When periclase (MgO) is calculated with GGA-PBE, the calculated lowest direct band-gap energy E$_{dir}$ is 4.756 eV. As measured, it has a band gap of 8.0 eV (rock-salt, approximate value).
We ran HSE06@PBE on WMoO$_{6}$ (#38) (under 6 GPa) and found that its calculated lowest direct band-gap energy E$_{dir}$ is 2.914 eV.
When GaBN2 (Pmm2) is calculated with vdW-DF2, the calculated lowest direct band-gap energy E$_{dir}$ is 2.661 eV.
We ran PBE0 on BaSrTi$_{2}$O$_{6}$ (#8) (+4.5% biaxial strain in (001), no Poisson relaxation) and found that its calculated lowest direct band-gap energy E$_{dir}$ is 5.058 eV. When BaSrTi2O6 (alloy, Pm-3m) is measured, the smallest direct gap is 3.96 eV (film, optical transmittance).